wurtzite zinc monoxide (P63mc), Mn on the Zn site (MnZn), 1 in 18
functional: RPBE
net spin magnetization integrated over the cell: 4.998 μB
largest on-site spin moment: 4.450 μB

Ba2AlTaO6 (barium aluminum tantalate) (P4/mmm), Pb on the Al site (PbAl), 1 in 4
functional: GGA-PBE
net spin magnetization integrated over the cell: 0.926 μB
largest on-site spin moment: 0.230 μB

TiFeS2 (P-3m1)
functional: GGA-PBE
total magnetic moment per atom: 0.55 μ_B/atom

RbSbF6 (rubidium hexafluoroantimonate) (R-3)
functional: HSEsol
calculated E_g^dir: 7.596 eV

cuprite (dicopper oxide), (111) facet, 7.5 Å film
functional: GGA-PBE
ionization energy: 4.85 eV
expt.: ionisation energy 5.78 eV ((111) face, 90 K, 6 eV laser photoemission)

α-quartz germanium oxide(0001) surface (P3121), 5.7 Å film
functional: HSE06@PBE
calculated E_g^dir: 3.896 eV
expt.: bulk GeO2 (hexagonal, quartz type, P3121): band gap 6.6 eV

SnSi2Ge3 (Cm), Sb on the Ge site (SbGe) (next to 2 Si and 2 Sn), under +2.4% of biaxial strain in the (001) plane, 1 in 15
functional: PET-OMat-S (machine-learned potential)
energy of substitution: 0.42 eV

AlBN2, slab model of the (11-20) surface, about 7 Å thick
functional: PBE+D3(BJ)
electron affinity (EA): 2.51 eV

chalcopyrite copper thiogallate(110) surface, 11.3 Å film
functional: GGA-PBEsol
ionization energy: 5.41 eV

zinc-blende Si0.5Ge0.5 (F-43m)
functional: PET-OMat-S (machine-learned potential)
Debye temperature Θ_D from the average sound velocity: 439.2 K

sodium indium gallium oxide NaIn2Ga3O6, nanosheet
functional: PW91
remark: doubtful: it includes the strain energy of another functional's geometry
mixing energy relative to isostructural InGaO2 and NaGaO2 sheets: -70.56 meV/atom

ordered W0.25Mo0.75Te2 (Pmm2)
functional: LDA
remark: doubtful
electron band mass: 0.48 m₀

scandium aluminum nitride Sc2AlN3 (C2/m)
functional: GGA-PBEsol
E_f: -1.77 eV atom⁻¹

ordered AlP0.5As0.5(010) surface (Cm), 11.9 Å film
functional: GGA-PBEsol
electron affinity (EA): 4.47 eV

GaAlAsSb(11-20) surface (P3m1), 4.1 Å film
functional: GGA-PBE
remark: doubtful: it includes the strain energy of another functional's geometry
surface energy σ: 0.41 J/m²

BiSbSeTe2 (P2/m), nanosheet, 2 layers
functional: r2SCAN+D3(BJ)
electron affinity (EA): 4.44 eV

2H-SiC (P63mc), (11-20) surface, 4.6 Å film, hydrogen-capped
functional: GGA-PBEsol
ionization energy: 5.48 eV

potassium titanium selenide KTiSe2 (R3m), (11-20) facet, 5.6 Å film
functional: GGA-PBE
calculated E_gap: 0.00 eV

PbSiGe2 (P-4m2), neutral O in an interstitial position (O(i)), 32-atom cell, from the pure elements
functional: GGA-PBEsol
formation energy: -2.59 eV

TaWS2Se2 (P3m1), I on the Se site (ISe) (next to 3 W), 1 in 8
functional: LAK
remark: doubtful: it includes the strain energy of another functional's geometry
energy of substitution: 1.63 eV

PtNiSi2 (Pmn21)
functional: WC
density of states within about 0.2 eV of the Fermi energy: 0.271 states/eV per atom

scandium gallium aluminum nitride Sc3GaAl4N8 (R-3m), neutral N-site vacancy (VN) (next to 3 Al, 1 Ga and 2 Sc), 32-atom cell, from the pure elements
functional: PET-MAD-S 1.6+D3(BJ) (machine-learned potential)
formation energy: 3.89 eV

ordered HgSe0.5Te0.5(110) surface (Pmc21), 11.6 Å film
functional: HSEsol
ionization energy: 5.58 eV

Si (Ia-3), (001) surface, 13.3 Å film, hydrogen-capped
functional: GGA-PBE
electron affinity (EA): 4.19 eV